First-principles data

tetragonal IrRh (P4/mmm) by optB86b-vdW => (ρλ)_ab 3.626 10⁻¹⁶ Ω m², ρ_0λ along c 3.846 10⁻¹⁶ Ω m²
hexagonal BaIn2P2 (P6_3/mmc) by DFT-r2SCAN => formation energy -0.77 eV per atom
tetragonal BeOsSi (I4mm) by DFT-PBEsol => C13 123.8 GPa, C33 581.0 GPa, C44 220.4 GPa, Poisson's ratio (Voigt–Reuss–Hill average) 0.189, longitudinal sound speed in the polycrystalline material 6.869 km/s, transverse wave speed c_T in a polycrystalline solid 4.253 km/s
Zr3In (P63/mmc) by DFT (LDA) => formation energy -0.29 eV per atom
tetragonal Pd2Ag2Al (I4/mmm) by DFT-r2SCAN => phonon contribution to the basal-plane electrical resistivity at 300 K 4.233 μΩ cm, phonon-induced electrical resistivity in the c direction at 300 K 3.093 μΩ cm, λ_e-ph 0.142, electronic mean free path at T = 300 K 35.75 nm
CdHg4Te5 (R3m) by DFT (LDA) (remark: doubtful: it includes the strain energy of another functional's geometry) => formation energy -0.14 eV per atom
tetragonal BaFe2PAs (I4mm), -0.75% axial strain in the [100] direction by PET-OMat-S (machine-learned potential) (remark: without LO-TO splitting) => top zone-centre optical mode 400 cm-1
Fe2CoNiPd4P4 (I-42m) by MACE-MPA-0 (machine-learned potential) => volume 12.7 A^3/atom
tetragonal Cs4TlICl4 (I4/m) by DFT-r2SCAN => electron effective mass 0.43 mₑ
CaMg2Sb2O8 (P-3) by optPBE-vdW (remark: doubtful) => harmonic mean of the directional hole effective masses 5.753 mₑ
tetragonal MgZnO2 (I4_1/amd), -0.8% axial strain in the [001] direction by WC => computed band gap 1.97 eV [experimental value: MgZnO2 (alloy, P63mc): band gap 4.5 eV (film)]
rhombohedral Ga3AlN2As2 (R3m), cell parameters taken from Ga3AlN2P2 by DFT-r2SCAN => average nearest-neighbor distance ⟨d_NN⟩ 2.037 angstrom, average distance from the As site to its 4 nearest neighbors 2.310 angstrom
orthorhombic ZrPt2In (Pmmm) by DFT-r2SCAN => near-Fermi-level density of states (DOS, window half-width ≈ 0.2 eV) 0.512 states/eV per atom, average v_F 4.879 10⁵ m/s, direction-averaged Drude plasma frequency 4.656 eV, product of resistivity and electron mean free path, averaged over directions 13.14 10⁻¹⁶ Ω m²
rhombohedral Ge2BiSbS5 (R3m) by rVV10 => volume 24.6 A^3/atom
tetragonal CsKNa2Te2 (P4mm) by PET-OMAD-S+D3(BJ) (machine-learned potential) => Voigt–Reuss–Hill shear modulus 8.49 GPa, polycrystalline Young's modulus (Hill) 22.23 GPa, C11 33.89 GPa, C12 8.41 GPa, C13 15.61 GPa, C33 28.25 GPa
GaAl3N3As (P3m1), -1.6% biaxial strain in the (0001) plane by PET-OMAD-S (machine-learned potential) (remark: without LO-TO splitting) => top zone-centre optical mode 695 cm-1